formula  symmetry  case  measured  functional  remark  result
tetragonal Hf₂TiC₂O (110) surface  I4/mmm, #139  9.1 Å slab  -  WC  -  density of states N(E) averaged over approximately E_F ± 0.2 eV 0.318 states/eV per atom
magnesium oxide (MgO)  -  (001) surface plane, 12.7 Å slab  surface energy 1.2 J/m² ((001) face, extrapolated to 0 K)  rigid-ion Morse (force field)  -  E_surf 1.11 J m-2
monoclinic Li₂N₂S₃O₃  C2, #5  -  -  LDA  -  ρ 2.459 g/cm^3; mean NN distance 1.530 Å; lattice constant a 9.205 Å; b-axis lattice constant 5.114 Å; c-axis lattice parameter 6.201 Å; cell angle beta (conventional cell) 120.6 °
SnGeO4  P21/c  (010) surface, 9.4 Å film  -  HSE06@PBE  -  ionization potential (IP) 9.40 eV
orthorhombic In₅AlAs₄P₂  Pmm2, #25  tin on the indium site (site 2 of 3), sublattice concentration 1/10  -  r²SCAN  doubtful  energy of substitution 1.22 eV
orthorhombic Mn-W-Co-Ni compound MnW₃Co₂Ni₂  Fmm2, #42  -  -  LDA  -  density of states N(E) averaged over approximately E_F ± 0.4 eV 0.957 states/eV per atom; ΔE_mix vs. Pmmm Mn₂CoNi and Pmmm W₂CoNi -10.51 meV atom⁻¹
mitrofanovite Pt₃Te₄ (101̄1) surface  -  6.9 Å slab  -  PBEsol  -  work function φ 4.74 eV
hexagonal magnesium zinc selenide (MgZnSe₂)  P6₃mc, #186  -  -  PBE  -  lowest zone-center optical phonon frequency (negative if imaginary) 32.27 1/cm; direction-averaged optical dielectric constant 5.898; static refractive index n(0) averaged over directions 2.429
3R-MoS₂  -  -  C33 48.3 GPa (extrapolated to the bulk, at room temperature, by Raman spectroscopy of interlayer modes, on thin flakes of 2 to 13 layers); MoS2 (phase not stated): Young's modulus 270 GPa (single and few-layer)  PBE+D3(BJ)  -  Voigt–Reuss–Hill shear modulus 46.22 GPa; Hill Young's modulus E_H 111.4 GPa; stiffness matrix element C11 234.3 GPa; stiffness matrix element C12 57.28 GPa; stiffness matrix element C13 15.52 GPa; stiffness matrix element C33 58.17 GPa
triclinic Zn₇S₂Se₂Te₃  P1, #1  neutral zinc vacancy (site 7 of 7), supercell of 28 atoms  -  PBEsol  -  mean radial displacement of the defect's first coordination shell (positive outward) -0.241 Å; maximum atomic displacement in the host lattice 0.351 Å
L12 TiZn3  Pm-3m  (111) surface, 4.5 Å film  -  RPBE  doubtful: it includes the strain energy of another functional's geometry  E_surf 1.41 J m-2
monoclinic Ge₃Si  C2/m, #12  neutral silicon on the germanium site (site 2 of 2), +0.8% biaxial strain in the (100) plane (cubic {111}), 32-atom supercell, Si-rich conditions  -  PBEsol  -  defect formation enthalpy ΔH_f 0.07 eV
GeSb2SeTe3  R3m  -  -  SevenNet-0 (machine-learned potential)  doubtful: it includes the strain energy of another functional's geometry  formation energy from the elements -0.17 eV/atom
hexagonal scandium thallium sulfide (ScTlS₂)  P6₃/mmc, #194  (112̄0) surface plane, 3.7 Å slab  -  LDA  -  ionization potential (IP) 5.96 eV
tetragonal V-Au compound VAu₄ (110) surface  I4/m, #87  13.8 Å slab  -  PBE  -  mean NN distance 2.814 Å; separation of the film's two opposite outermost atomic planes 12.72 Å; closest atom–atom distance 2.751 Å
InGaSc2N4  P3m1  Si substituting for Ga, 1 in 4  -  PBE  doubtful: it includes the strain energy of another functional's geometry  energy of substitution -0.07 eV
tetragonal silver indium telluride (AgInTe₂)  I4̄2d, #122  neutral tellurium vacancy, supercell of 32 atoms  undoped AgInTe2 (chalcopyrite, I-42d): band gap 0.97 eV (300 K)  PBE0  -  calculated largest energy gap near the Fermi level 1.883 eV; calculated gap between the highest occupied and lowest unoccupied levels 1.883 eV
tetragonal ZrTi₂N₂O (110) surface  I4mm, #107  4.4 Å slab  -  PET-OMAD-S (machine-learned potential)  -  E_surf 1.08 J m-2
monoclinic Si₃Ge₃N₈  Pm, #6  carbon on the nitrogen site (site 5 of 8), with 12.5% carbon  -  PBE  -  calculated largest energy gap near the Fermi level 1.631 eV; calculated gap between the highest occupied and lowest unoccupied levels 0.165 eV
Cu-Al compound CuAl₅  -  (001) slab, film thickness ~13 Å, {111}-oriented with respect to the parent cubic axes, Pt in place of the outermost Al  -  PBEsol  -  work function φ 4.73 eV
trigonal barium cadmium phosphide (BaCd₂P₂)  P3̄m1, #164  -  band gap 1.51 eV (extrapolated with Varshni's formula, for 0 K, by photoluminescence)  PBE  -  calculated band gap 0.70 eV
rhombohedral scandium indium aluminum oxide (ScIn₂AlO₆)  R3, #146  -  -  SevenNet-l3i5 (machine-learned potential)  -  B_0 165 GPa
monoclinic WMoS₃Se  Pm, #6  free-standing 2D crystal, 1 ML  -  PBE+D3(BJ)  doubtful  electron affinity (EA) 4.03 eV
trigonal In₂GaAs₂Sb (112̄0) surface  P3m1, #156  6.5 Å slab  -  PBE+D4  doubtful: it includes the strain energy of another functional's geometry  E_surf 0.60 J m-2